Computed values

- Li2BeSiTe4 (I-4), Zn substituting for Li (site 1 of 2), 1 in 8: DFT-PBEsol calculated largest energy gap near the Fermi level 1.247 eV, calculated E_gap (HOMO-LUMO) 0.000 eV
- YSc6InN8 (R3m), neutral N vacancy (site 1 of 8), 48-atom cell: DFT (r2SCAN) mean radial displacement of the defect's first coordination shell (positive outward) 0.108 Å, largest displacement of a host atom 0.112 Å
- HfTe₃ (P2₁/m): r2SCAN+rVV10 lattice parameter along the a axis 5.898 Å, unit-cell edge length b 3.899 Å, cell parameter along the c axis 10.18 Å [experiment: a = 5.88, b = 3.9, c = 10.063 Å (monoclinic ZrSe3-type, 295 K, powder XRD, on the paper's own axes)]
- SnHgCu₂Te₄ (I4̄2m), point defect Se_Te, 1 in 16: optB88-vdW (remark: doubtful: it includes the strain energy of another functional's geometry) substitutional energy -0.21 eV
- Co4Ag5Cu3 (P3m1): PET-OMat-S (machine-learned potential) GH 35.73 GPa, Hill Young's modulus EH 97.82 GPa, elastic tensor component C11 192.5 GPa, elastic tensor component C12 116.1 GPa, elastic tensor component C13 80.40 GPa, elastic tensor component C33 186.0 GPa
- Cu₃AsS₄ (I4̄2m), point defect Cr_As, 1 in 4: WC electronic density of states near the Fermi level (within about 0.4 eV) 0.301 states/eV per atom, spin polarisation of the electronic states near the Fermi level 18.04 %, net magnetic moment of the simulation cell (spin only) 1.094 μ_B, maximum local spin moment 1.569 μ_B
- Ni₃CoFe₂ (P3̄m1), (112̄0) facet, 4.9 Å film: HSEsol calculated E_gap 0.00 eV
- ZnCuPdCa (R3m), point defect La_Ca, 1 in 8: WC (remark: doubtful: it includes the strain energy of another functional's geometry) substitutional energy -0.37 eV
- InAuCa (Pnma): hybrid DFT (HSE06) (remark: doubtful: it includes the strain energy of another functional's geometry) formation energy from the elements -0.69 eV/atom
- AlV₂C MAX phase (P6₃/mmc), point defect Mo_Al, 1 in 8: DFT-PBEsol electronic density of states near the Fermi level (within about 0.4 eV) 0.565 states/eV per atom
- CuPdLa₂Ge₂ (P6̄m2): DFT (LDA) (remark: doubtful: it includes the strain energy of another functional's geometry) formation energy from the elements -0.78 eV/atom
- AgGaP2S6 (C2): mTASK mh* (harmonic average over directions) 0.958 m_0, median optical excitation energy 7.356 eV
- VTlCs₂Se₄ (I4̄2m), (100) facet, 12.7 Å film: DFT (LDA) electron affinity χ 4.02 eV
- GaIrGe₂ (Cmcm): DFT (LDA) (remark: doubtful: it includes the strain energy of another functional's geometry) formation energy from the elements -0.25 eV/atom
- Bi₄Se₃O₄ (Amm2), point defect Sn_Bi (site 1 of 3), 12.5% Sn: hybrid DFT (HSE06) (remark: doubtful) calculated largest energy gap near the Fermi level 1.185 eV, net magnetic moment of the simulation cell (spin only) 0.000 μ_B, maximum local spin moment 0.000 μ_B
- Cd₂BaCs₂Se₄ (C2/m), point defect Cl_Se (3-fold site), 1 in 12: DFT-PBEsol (remark: doubtful: the moment doesn't fit the electron count, so bands are partly filled on this k-mesh) net magnetic moment of the simulation cell (spin only) 0.889 μ_B, maximum local spin moment 0.136 μ_B
- Zr3Co3Zn2Hg (Amm2): DFT-PBEsol average distance from Hg to its 12 nearest neighbors 2.916 Å
- VTe2 (P-6m2), neutral Te vacancy (site 1 of 4), 36-atom cell: rVV10 mean radial displacement of the defect's first coordination shell (positive outward) 0.469 Å, largest displacement of a host atom 1.691 Å
- zircon-type CrSmO₄: HSE12s maximum local spin moment 4.921 μ_B
- monoclinic TaLaO₄: hybrid DFT (HSE06) lattice parameter along the a axis 7.691 Å, unit-cell edge length b 5.559 Å, cell parameter along the c axis 7.799 Å, lattice angle β of the conventional cell 101.2 ° [experiment: a = 7.63, b = 5.579, c = 7.822 Å (monoclinic P21/c, ceramic, 303 K, powder diffraction, on the paper's own axes)]
- CuRh₃ (R3̄m): DFT-PBEsol elastic tensor component C13 150.7 GPa, elastic tensor component C33 448.7 GPa, elastic tensor component C44 108.3 GPa, ν_VRH 0.284, longitudinal wave velocity of the polycrystalline aggregate 6.034 km s⁻¹, polycrystalline transverse sound velocity 3.314 km s⁻¹
- In₂Ba₂O₅ (P4/mmm), point defect Ge_In, 25% Ge: r2SCAN+rVV10 (remark: doubtful) net magnetic moment of the simulation cell (spin only) 0.375 μ_B, maximum local spin moment 0.032 μ_B
- VTaSi (P4/nmm), (100) facet, 15.8 Å film: DFT-PBEsol electronic density of states near the Fermi level (within about 0.2 eV) 0.686 states/eV per atom
- Ti₄HfN₄ (I4/m): hybrid DFT (HSE06) calculated E_gap 0.00 eV
- CrRbC₂O₆ (R3̄), point defect Ge_C, 1 in 8: evGW@r2SCAN calculated largest energy gap near the Fermi level 6.326 eV, calculated E_gap (HOMO-LUMO) 6.326 eV
- SnAu₅Y₆ (Cmmm): HISS calculated E_gap 0.00 eV
- CdPb₂Se₂Te (P3̄m1): DFT-PBEsol mh* (harmonic average over directions) 0.585 m_0, GH 21.90 GPa, Hill Young's modulus EH 58.10 GPa, elastic tensor component C11 81.12 GPa, elastic tensor component C12 42.61 GPa
- In₂Ir₂La (I4/mmm): PET-MAD-S 1.6 (machine-learned potential) (remark: without LO-TO splitting) highest optical phonon frequency at Γ 195 cm⁻¹
- SnCo₂Zr₂ (Cmmm), (100) facet, 7.8 Å film: DFT (LDA) vacuum work function 4.14 eV
- Ti₂S₂SeTe (Pm): rVV10 V/N 22.9 Å³ per atom
- Ge₂Mg₂SeS₂Te (Cm): DFT-PBEsol effective mass of electrons 0.28 m_0
- Ga₂BN₂P (Imm2), (100) facet, 9.6 Å film: DFT (r2SCAN) surface energy per unit area 1.21 J m⁻²